La3Cr2N6 (I4/mmm): theory against experiment

Lattice constant a
- calculated, GGA-PBEsol: 3.805 Å
- expt.: 3.853 Å

Lattice constant c
- calculated, GGA-PBEsol: 19.77 Å
- expt.: 20.508 Å